Simulation summary

Crystal & Case & Method & Calculated energy gap [eV] & measured \\
\hline
ferroelectric lithium tantalate & under biaxial strain of +2.25% in the (0001) plane, other dimensions fixed & PBEsol & 3.58 & unstrained LiTaO3 (R3c): optical gap 4.64 eV (single crystal, optical absorption) \\